chalcopyrite-type ZnSnSb2 was studied in HSE06, where its formation enthalpy equals -0.12 eV atom⁻¹.
ReVB2 [Amm2] was studied in PET-OMat-S (machine-learned potential), where its polycrystalline shear modulus in the Voigt-Reuss-Hill approximation equals 171.6 GPa, its isotropic Young's modulus in the Voigt–Reuss–Hill (VRH) scheme equals 431.3 GPa, its VRH Poisson's ratio equals 0.257, its longitudinal wave speed cL in a polycrystal equals 6.832 km/s, its transverse wave speed cT in a polycrystalline solid equals 3.909 km/s and its Debye characteristic temperature from elastic data equals 609.1 K.
Within PET-OMat-S (machine-learned potential), La3YO [Pm-3m] (0.5 GPa) is found to have a volume per atom of 27.7 Å³/atom.
Within r2SCAN, B3GaAlSb5 [R3m] is found to have a mass density of 5.489 g/cc, a mean nearest-neighbour distance of 2.356 Å, an a of 3.952 Å, a c of 49.51 Å and a mean bond length between the B site and its 4 nearest neighbours of 2.364 Å.
Si [Ia-3] (+2.4% uniaxial strain along [111]) was studied in PBEsol (remark: without LO-TO splitting), where its highest optical phonon frequency at Γ equals 446 1/cm. As measured, unstrained Si (diamond cubic, Fd-3m) has a highest zone-centre phonon of 520 cm⁻¹ (single crystal, micro-Raman).
C15 Laves phase BaPt2 was studied in OFR2, where its formation enthalpy equals -0.83 eV atom⁻¹.
Cu5NiSn2 [I4/mmm] was studied in HSE06 (remark: doubtful), where its mixing enthalpy with respect to Pm-3m Ni3Sn and Pm-3m Cu3Sn equals -12.93 meV/atom.
BaNi2Cd [R-3m] was studied in r2SCAN, where its volume per atom equals 22.9 Å³/atom.
Sr2AuP [Fm-3m] was studied in PBEsol, where its formation enthalpy equals -0.89 eV atom⁻¹.
Within MACE-MPA-0 (machine-learned potential), Li4SO3H4 [Pm] is found to have a Debye characteristic temperature from elastic data of 543.5 K.
In4AsSb3 [Pmm2] was studied in rMS-RPBEl, where its volume per atom equals 34.2 Å³/atom.
ordered Hf3Mo0.5W0.5Co2 [I4/mmm] (lattice fixed to that of Al6MoWCo4) was studied in MS2, where its average DOS within approximately ±0.4 eV of the Fermi level equals 0.837 states/eV per atom.
Sn3Ge2CPb2 [R3m] was studied in r2SCAN, where its incompressibility equals 45 GPa.
Within BLYP, WRu [Pmma] (remark: doubtful: it includes the strain energy of another functional's geometry) is found to have a formation enthalpy of 0.11 eV atom⁻¹.
Within optB88-vdW, ZrTa2C [P63/mmc] (on the lattice of ZrW2C) is found to have an average DOS within approximately ±0.2 eV of the Fermi level of 0.850 states/eV per atom.
Hf2Ti2CN3 [P3m1] was studied in r2SCAN, where its ρph(300 K) in the ab plane equals 47.23 uOhm cm, its phonon-limited resistivity along the c axis at 300 K equals 19.54 uOhm cm, its λ equals 0.582 and its conduction-electron mean free path at 300 K equals 4.810 nm.